Calculated properties

compound  symmetry  case  theory  remark  top zone-centre optical mode [cm-1]  experiment
trigonal ordered ZnSe0.5Te0.5  P3m1, no. 156  -  Stillinger-Weber (force field)  without LO-TO splitting  314  -
trigonal CoAgSn2  P-3m1, no. 164  -  MACE-MPA-0 (machine-learned potential)  without LO-TO splitting  193  -
CaF2-type platinum dialuminide  -  -  PET-OMAD-S (machine-learned potential)  without LO-TO splitting  295  -
orthorhombic ordered Ge0.25Si0.75O2  Immm, no. 71  +2.25% [010]/[100] shear strain  PET-OMat-S (machine-learned potential)  without LO-TO splitting  877  -
tetragonal ordered ZnS0.5Se0.5  P-4m2, no. 115  under uniaxial strain of -1% in the [100] direction  DFT (PBEsol)  without LO-TO splitting  289  -
zinc blende Si0.5Ge0.5  -  ε_biax = -0.75% in the (001) plane  DFT (PBEsol)  without LO-TO splitting  411  Si0.5Ge0.5 (diamond-type random alloy, Fd-3m): highest zone-centre phonon 490 cm⁻¹ (film, 300 K, Raman scattering)
tetragonal copper thiogallate  P4/mmm, no. 123  -  PET-OMat-S (machine-learned potential)  without LO-TO splitting  279  CuGaS2 (chalcopyrite, I-42d): highest zone-centre phonon 372 cm⁻¹ (Raman spectroscopy)
wurtzite boron monophosphide  -  under uniaxial strain of -1.5% in the [11-20] direction  GFN1-xTB (tight binding)  without LO-TO splitting  804  unstrained BP (zinc blende, F-43m): highest zone-centre phonon 794 cm⁻¹ (300 K, Raman scattering)
cadmium(II) selenide  -  2D sheet  PW91  without LO-TO splitting  164  -
tetragonal ScH2F  P4/mmm, no. 123  -  DFT (r2SCAN)  without LO-TO splitting  1493  -
rhombohedral CrWCN  R3m, no. 160  -  SevenNet-0 (machine-learned potential)  without LO-TO splitting  626  -
AgSn  Pm-3m  on the lattice of AgPb  DFT (PBE)  without LO-TO splitting  55  -
rhombohedral Mg2TiSnO6  R3, no. 146  -  MACE-MPA-0 (machine-learned potential)  without LO-TO splitting  661  -
tetragonal bismuth oxyselenide  I4/mmm, no. 139  under uniaxial strain of -0.8% in the [001] direction  PBE+D3(BJ)  without LO-TO splitting  434  -
orthorhombic Ti4VCN4  Immm, no. 71  -  MACE-MPA-0 (machine-learned potential)  without LO-TO splitting  643  -
YScAlN3  Imm2  -  DFT (PBE)  without LO-TO splitting  590  -
cubic NaAlGe  F-43m, no. 216  -  DFT-LDA  without LO-TO splitting  274  -
pyrochlore La2Ti2O7  Fd-3m  +1% biaxial strain in the (001) plane  MACE-MPA-0 (machine-learned potential)  without LO-TO splitting  679  -
tetragonal ScAg2  I4/mmm, no. 139  -  PET-OMat-S (machine-learned potential)  without LO-TO splitting  203  -
MoPt2-type VNi2  -  under uniaxial strain of +1% in the [100] direction  DFT (r2SCAN)  without LO-TO splitting  276  -
FeCo2Pd  P2/m  -  EAM (force field)  without LO-TO splitting  282  -
cubic iridium triantimonide  Im-3, no. 204  under uniaxial strain of -2.4% in the [111] direction, other dimensions fixed  SevenNet-0 (machine-learned potential)  without LO-TO splitting  185  -
orthorhombic WRuIrPt  Pmm2, no. 25  -  MACE-MPA-0 (machine-learned potential)  without LO-TO splitting  172  -
orthorhombic titanium orthosilicate  Cmmm, no. 65  ε_biax = +0.5% in the (001) plane  PET-OMat-S (machine-learned potential)  without LO-TO splitting  821  -
monoclinic ordered Ge0.125Si0.875  Pm, no. 6  under uniaxial strain of -2.4% in the [001] direction  GFN1-xTB (tight binding)  without LO-TO splitting  456  -
rhombohedral ordered GeS0.5Se0.5  R-3m, no. 166  -  PET-MAD-S 1.6 (machine-learned potential)  without LO-TO splitting  185  -
trigonal ordered InTe0.25Se0.25S0.5  P3m1, no. 156  -  PET-OMAD-S+D3(BJ) (machine-learned potential)  without LO-TO splitting  271  -
tetragonal Mg4NPCl2  I-4m2, no. 119  -  PET-OMAD-S (machine-learned potential)  without LO-TO splitting  618  -
tetragonal Zr2Fe  -  under uniaxial strain of +1% in the [100] direction  DFT (r2SCAN)  without LO-TO splitting  252  -
monoclinic ordered Hf0.5Ti0.5N  C2/m, no. 12  -  PET-MAD-S 1.6 (machine-learned potential)  without LO-TO splitting  603  -
trigonal ordered Cd0.5Zn0.5Te  P3m1, no. 156  -  Stillinger-Weber (force field)  without LO-TO splitting  265  -
half-Heusler MgPtSb  F-43m  -  DFT-LDA  without LO-TO splitting  237  -